zinc blende Si₀.₅Ge₀.₅, phosphorus atom occupying a germanium lattice site, 1-in-16 replacement by DFT (PBEsol) => lattice constant a 5.517 Å, mean distance from the doped site to its 4 nearest neighbours 2.338 Å, change in volume per atom -1.157 %
tetragonal CdCuF₄ in I4/mcm, chromium atom occupying a copper lattice site, 1-in-4 replacement by DFT (PBE) => lattice constant a 5.440 Å, lattice constant c 10.50 Å, mean distance from the doped site to its 4 nearest neighbours 1.935 Å, change in volume per atom 0.472 %
CSi7 in P-4m2, N substituting for C, 1 in 4 by DFT (r2SCAN) => lattice constant a 3.664 Å, lattice constant c 10.32 Å, mean distance from the doped site to its 4 nearest neighbours 2.080 Å, change in volume per atom -0.196 %
monoclinic ordered Hf₀.₅Zr₀.₅S₂ in P2₁/m, antimony atom occupying a zirconium lattice site, 1-in-4 replacement by DFT (PBEsol) => lattice constant a 6.524 Å, lattice constant b 3.766 Å, lattice constant c 10.11 Å, mean distance from the doped site to its 7 nearest neighbours 2.671 Å, change in volume per atom 1.247 %
cubic Nb₃W in Fm3̄m, indium atom occupying a tungsten lattice site, 1-in-8 replacement by DFT (PBE) => lattice constant a 6.559 Å, mean distance from the doped site to its 8 nearest neighbours 2.902 Å, change in volume per atom 0.881 %
tetragonal Cu₂HgSiSe₄ in I4̄, germanium atom occupying a silicon lattice site, 1-in-4 replacement by DFT (PBEsol) => lattice constant a 5.642 Å, lattice constant c 11.31 Å, mean distance from the doped site to its 4 nearest neighbours 2.427 Å, change in volume per atom 0.869 %
CuPt-ordered Al₀.₅Ga₀.₅As by DFT (PBEsol) => lattice constant a 4.023 Å, lattice constant c 19.70 Å, density 4.450 g/cm³, mean distance to the nearest neighbour 2.461 Å, shortest distance between two atoms 2.459 Å
orthorhombic ordered W₀.₅Mo₀.₅ in Cmme by DFT (PBEsol) => lattice constant a 3.138 Å, lattice constant b 4.443 Å, lattice constant c 8.890 Å, density 15.00 g/cm³, mean distance to the nearest neighbour 2.713 Å, shortest distance between two atoms 2.707 Å
trigonal HfZr₂N₃ in P3̄m1 by DFT (LDA) => lattice constant a 3.185 Å, lattice constant c 7.824 Å
monoclinic ordered In₀.₃₇₅Ga₀.₂₅Al₀.₃₇₅P in Cm by DFT (PBEsol) => lattice constant a 25.99 Å, lattice constant b 3.967 Å, lattice constant c 6.879 Å, density 3.821 g/cm³, mean distance to the nearest neighbour 2.389 Å, β of the conventional cell 95.02 °
trigonal ScGe₂SbSe₅ in P3m1 by rev-vdW-DF2 => lattice constant a 3.961 Å, lattice constant c 15.98 Å
tetragonal Ti₃Cu₂Al₂ in I4mm, platinum atom occupying a copper lattice site (site 2 of 2), 25% Pt doping by DFT (r2SCAN) => lattice constant a 2.901 Å, mean distance from the doped site to its 12 nearest neighbours 2.741 Å, change in volume per atom 1.670 %
rhombohedral CoNiSi₄ in R3̄m, gold atom occupying a nickel lattice site, 1-in-4 replacement by DFT (PBEsol) => lattice constant a 3.817 Å, lattice constant c 18.79 Å, mean distance from the doped site to its 8 nearest neighbours 2.494 Å, change in volume per atom 4.097 %
hexagonal CaCuP in P6₃/mmc by DFT (r2SCAN) => lattice constant a 4.013 Å, lattice constant c 7.902 Å [measured: a = 4.055 Å (X-ray diffraction)]
PbCdSeTe in R3m, under +3% of biaxial strain in the (0001) plane (on the ordered crystal's own axes) by DFT (PBEsol) => lattice constant a 4.401 Å, lattice constant c 20.18 Å
K2WCl6 in Fm-3m, Cs substituting for K, 1 in 8 by DFT (PBE) => lattice constant a 10.06 Å, mean distance from the doped site to its 12 nearest neighbours 3.637 Å, change in volume per atom 2.107 %
trigonal HfTaNbC₃ in P3̄m1, zirconium atom occupying a hafnium lattice site, 1-in-6 replacement by DFT (PBE) => lattice constant a 3.210 Å, lattice constant c 15.70 Å, mean distance from the doped site to its 6 nearest neighbours 2.314 Å, change in volume per atom 0.220 %
trigonal ordered Sn₀.₅Si₀.₅C in P3m1 by DFT (PBEsol) => lattice constant a 3.326 Å, lattice constant c 16.38 Å
orthorhombic ordered Nb₀.₅Ta₀.₅TiSi₂ in Pmmm, germanium atom occupying a silicon lattice site (site 2 of 2), 1-in-16 replacement by DFT (r2SCAN) => lattice constant a 3.571 Å, lattice constant b 4.533 Å, lattice constant c 7.511 Å, mean distance from the doped site to its 12 nearest neighbours 2.859 Å, change in volume per atom 0.616 %
orthorhombic ordered Sc₀.₈Al₀.₂N in Immm, germanium atom occupying a nitrogen lattice site (site 3 of 3), 10% Ge doping by DFT (PBEsol) => lattice constant a 3.288 Å, lattice constant b 4.408 Å, lattice constant c 16.46 Å, mean distance from the doped site to its 6 nearest neighbours 2.560 Å, change in volume per atom 11.78 %
orthorhombic niobium(V) oxide in Pmmn, chlorine atom occupying an oxygen lattice site (next to 2 Nb), 5% Cl doping by DFT (PBEsol) => lattice constant a 3.845 Å, lattice constant b 13.44 Å, lattice constant c 3.848 Å, mean distance from the doped site to its 2 nearest neighbours 2.423 Å, change in volume per atom 2.149 %
cubic ordered CdTe₀.₂₅Se₀.₇₅ in P4̄3m by DFT (PBEsol) => lattice constant a 6.173 Å
AlCl3 in C2/m, Zn substituting for Al, under -1.5% of biaxial strain in the (001) plane, 12.5% Zn by PBE+D3(BJ) => lattice constant a 5.846 Å, lattice constant b 10.12 Å, lattice constant c 6.161 Å, mean distance from the doped site to its 6 nearest neighbours 2.413 Å, change in volume per atom 0.080 %
monoclinic PdNiSi₂ in P2₁/m by DFT (PBEsol) => lattice constant a 5.321 Å, lattice constant b 3.416 Å, lattice constant c 5.824 Å, density 6.941 g/cm³, mean distance to the nearest neighbour 2.327 Å, β of the conventional cell 90.47 °
InAlGaBP4 in Pm, Cd substituting for In, 1 in 4 by DFT (PBE) => lattice constant a 6.638 Å, lattice constant b 3.741 Å, lattice constant c 6.670 Å, mean distance from the doped site to its 4 nearest neighbours 2.468 Å, change in volume per atom -0.793 %
tetragonal Pt₂AgZn in P4/mmm, gold atom occupying a silver lattice site, 1-in-8 replacement by DFT (PBE) => lattice constant a 2.866 Å, lattice constant c 7.594 Å, mean distance from the doped site to its 12 nearest neighbours 2.889 Å, change in volume per atom 0.040 %
HfSnS4 in P3m1, P substituting for S (site 1 of 4), 1 in 16 by PBE+D3(BJ) => lattice constant a 3.633 Å, lattice constant c 11.49 Å, mean distance from the doped site to its 3 nearest neighbours 2.569 Å, change in volume per atom -1.591 %
Al2B3As5 in Cm by DFT (PBEsol) => lattice constant a 6.250 Å, lattice constant b 3.608 Å, lattice constant c 15.36 Å
monoclinic Al₃PSb₂ in Cm, germanium atom occupying a phosphorus lattice site, 1-in-5 replacement by DFT (PBEsol) => lattice constant a 7.285 Å, lattice constant b 12.62 Å, lattice constant c 4.172 Å, mean distance from the doped site to its 4 nearest neighbours 2.452 Å, change in volume per atom 0.853 %
SnSi3CGe3 in P3m1 by DFT (PBEsol) => lattice constant a 3.805 Å, lattice constant c 12.63 Å
orthorhombic ordered Mg₀.₄Zn₀.₆O in Imm2, silver atom occupying a magnesium lattice site, 1-in-6 replacement by DFT (r2SCAN) => lattice constant a 3.261 Å, lattice constant b 16.45 Å, lattice constant c 4.478 Å, mean distance from the doped site to its 4 nearest neighbours 2.204 Å, change in volume per atom 1.739 %
Mo4S5Se3 in P3m1, As substituting for Se (site 2 of 3), 1 in 9 by PBE+D3(BJ) => lattice constant a 3.195 Å, lattice constant c 24.50 Å, mean distance from the doped site to its 3 nearest neighbours 2.533 Å, change in volume per atom -0.648 %